DFT results

Ga3SbAs2 (I-4m2, No. 119) by PBE+D3 → atomic volume 25.5 A^3/atom
PdZnPb8 (C222, No. 21), +1.6% isotropic strain within the (010) plane by PBEsol → atomic volume 27.7 A^3/atom
ordered NiS0.5Se0.5 (R-3m, No. 166) by PBE → atomic volume 14.3 A^3/atom
Fe7Co (C2/m, No. 12), uniaxial strain ∥ [001]: +3% by EAM (force field) → atomic volume 11.8 A^3/atom
HfTiO4 (I41md) by PBE → atomic volume 11.7 A^3/atom
NbW2IrO8 (Cmmm, No. 65) by PET-OMAD-S (machine-learned potential) → atomic volume 11.2 A^3/atom
Gd3YFe4O12 (Pm, No. 6) by PBE+U → atomic volume 11.8 A^3/atom
strontium zirconium oxide (SrZrO3) (P4mm, No. 99), under an applied pressure of 3 GPa by rigid-ion Morse (force field) (remark: doubtful) → atomic volume 14.2 A^3/atom [measured: SrZrO3 (Pnma) at ambient pressure: volume 13.79 Å³/atom (diffraction)]